DFT results

Formula & Space group & System & Method & Remark & Result & experiment \\
\hline
Sc$_2$Zn$_2$O$_5$ & #160 & - & r2SCAN meta-GGA & - & lattice thermal conductivity in r2SCAN at 300 K in the best direction 11.79 W/(m K) & - \\
ZnTeO$_4$ & #65 & - & r2SCAN meta-GGA & - & volume 11.3 Å³ per atom & - \\
CoLaBN & #129 & spin-orbit: if heavy & r²SCAN with the coupling to phonons & - & Sommerfeld coefficient γ in r2SCAN, with any correction for spin-orbit coupling 2.14 mJ/(mol K²) & - \\
SbS$_2$ & #14 & - & HSE06 hybrid DFT & - & calculated least direct gap 1.45 eV & - \\
Al$_6$PbP$_6$Se$_2$S$_{24}$ & #1 & - & r²SCAN+rVV10 & - & volume 24.9 Å³ per atom & - \\
lithium indium ditelluride (LiInTe$_2$) & #33 & - & HSE06 hybrid DFT & - & calculated band gap 2.35 eV & LiInTe2 (tetragonal, I-42d): band gap 1.5 eV (direct) \\
PtPdMg$_4$ & #97 & - & r2SCAN meta-GGA & - & bulk modulus 72 GPa & - \\
PdRhP & #216 & - & GGA-PBEsol & - & density 9.32 g/cm³; energy above competing phases 81 meV/atom; states at Fermi level 0.53 per eV per atom & - \\
TiZnCu$_2$S$_4$ & #82 & - & r2SCAN meta-GGA & - & volume 18.8 Å³ per atom & - \\
K2NiF4-type dibarium stannate & - & wavelength: 248, thickness: 2000, diameter: 50, bias: 3, gap: HSE06, bands: semilocal, shift: 0.19 & a photodiode's simulation (drift-diffusion from r²SCAN and HSE06, with an input set by hand) & with an input set by hand & photodiode bandwidth 0.74 GHz; quantum efficiency at 248 nm 83 %; bandwidth-efficiency product 0.61 GHz; saturation current density 356.0 A/cm² & - \\
As$_2$TeS$_2$ & #4 & - & at 0 K, r²SCAN+rVV10 & - & largest clamped Pockels coefficient r 9.94 pm/V; largest clamped n³r 291.8 pm/V; clamped n³r over the permittivity along the field in the best direction 21.26 pm/V & - \\
VAsO3 & R-3 & - & HSE06 hybrid DFT & - & calculated least direct gap 2.91 eV & - \\
SnAu$_2$Sc & #225 & - & r2SCAN meta-GGA & - & density 11.81 g/cm³; energy above competing phases 108 meV/atom; cohesive energy 4.11 eV/atom; states at Fermi level 0.33 per eV per atom & - \\
Cr$_3$O$_8$ & #65 & - & r2SCAN meta-GGA & - & calculated band gap 0.00 eV & - \\
Hf2IrPtSnBi & Pmm2 & - & r²SCAN with the gap of HSE06, with independent particles & - & film's extinction coefficient k at 365 nm 2.68; film's refractive index n at 365 nm 4.31 & - \\
Sc$_4$GeS$_3$ & #139 & - & r2SCAN meta-GGA & - & volume 18.6 Å³ per atom & - \\
BiNb$_6$ & #63 & non-spin-polarized & r2SCAN meta-GGA & - & volume 20.2 Å³ per atom & - \\
Fe$_4$TbAs$_3$ & #12 & - & r2SCAN meta-GGA & 4f moments left out & net magnetic moment 0.00 μB per atom & - \\
Al$_2$GaC & #156 & - & r2SCAN meta-GGA & - & formation energy -0.06 eV per atom & - \\
TiAlLaSrO$_6$ & #216 & - & HSE06 hybrid DFT & - & calculated band gap 4.46 eV & - \\
molybdenum boron carbide (Mo$_2$BC) & #63 & - & r2SCAN meta-GGA & - & shear modulus 196 GPa; Young's modulus 493 GPa & Young's modulus 460 GPa (orthorhombic) \\
LaInSb2 & P21/m & (110) surface & r²SCAN+rVV10 & - & surface energy 0.78 J/m² & - \\
platinum disulphide (PtS$_2$) & #164 & - & HSE06+D3 & - & calculated least direct gap 1.42 eV; calculated band gap with spin-orbit coupling 0.78 eV; density 8.42 g/cm³; energy above competing phases -47 meV/atom & band gap 0.95 eV (layer-type structure), density 7.85 g/cm³ (300 K) \\
Sn$_2$CuCo$_2$Hf$_2$Li & #160 & temperature: 300, bands: hse06, carriers: holes, doping: 19 & perturbation theory (r²SCAN) & - & electronic permittivity, as AMSET was given it 25.1 & - \\
TiCoN$_2$ & #122 & - & r²SCAN with the gap of HSE06, with independent particles & - & film's extinction coefficient k at 248 nm 1.33; film's refractive index n at 248 nm 2.13 & - \\
NbTiSrRbO$_6$ & #8 & - & perturbation theory for phonon-assisted absorption (PBEsol, moved to r²SCAN's band edges) & - & phonon-assisted absorption coefficient 0.2 eV above the gap at 300 K 44.7 per cm; phonon-assisted absorption coefficient 0.2 eV above the gap at 10 K 16.2 per cm & - \\
YI$_2$ (102) & #139 & - & r²SCAN+rVV10 & - & work function 3.77 eV & - \\
PaTlO$_3$ & #221 & - & HSE06 hybrid DFT & - & calculated band gap 4.13 eV & - \\
AlSi$_3$C$_3$N (010) & #25 & - & r2SCAN meta-GGA & - & work function 4.20 eV & - \\
PtNiFe$_2$ & #123 & - & r2SCAN meta-GGA & - & net magnetic moment 1.78 μB per atom & - \\
hexagonal close-packed elemental ruthenium & - & - & r2SCAN meta-GGA & - & volume 13.5 Å³ per atom & volume 13.57 Å³/atom (diffraction) \\
Mo$_5$Nb$_6$Hf & #156 & - & r2SCAN meta-GGA & - & density 9.84 g/cm³; cohesive energy 6.16 eV/atom; states at Fermi level 0.985 per eV per atom & - \\